We ran DFT (PBEsol) on tetragonal Pb₃SSeTe [I4mm] and found that its volume per atom is 29.4 Å^3/atom.
We ran MACE-MPA-0 (machine-learned potential) on α-Co [P6₃/mmc] and found that its volume per atom is 10.9 Å^3/atom. Experiment gives it a volume of 11.08 Å³/atom (diffraction).